TaNbN2 (Pmmn), P = 2.5 GPa by PET-MAD-S 1.6 (machine-learned potential) => V/N 10.6 Å^3/atom
Nb5Sn3 (I4/mcm) by GGA-PBE => V/N 19.7 Å^3/atom
hcp Au (P6_3/mmc) by MACE-MPA-0 (machine-learned potential) => V/N 18.1 Å^3/atom; vs experiment: volume 17.77 Å³/atom (diffraction)
cubic ScN by SCAN => V/N 11.3 Å^3/atom; vs experiment: volume 10.94 Å³/atom (diffraction)
AuCuSn2 (P-6m2), uniaxial [1-100] strain of -1% by GGA-PBEsol => V/N 20.3 Å^3/atom
AlB2-type CrB2 by BLYP (remark: not the ground state; doubtful) => V/N 8.0 Å^3/atom; vs experiment: volume 7.82 Å³/atom (diffraction)
MgSnZn2O4 (P3m1) by LDA => V/N 12.6 Å^3/atom
TbTe2 (P4/nmm), +0.75% equibiaxial strain in (001) by GGA-PBEsol => V/N 28.5 Å^3/atom